C13H9NSe (P212121): calculated and measured properties

Volume: calculated: r2SCAN+D3(BJ) 10.48 Å³/atom; rVV10 10.48 Å³/atom; HSE06+D3(BJ) 10.54 Å³/atom | lab: 10.91 Å³/atom (163 K, diffraction)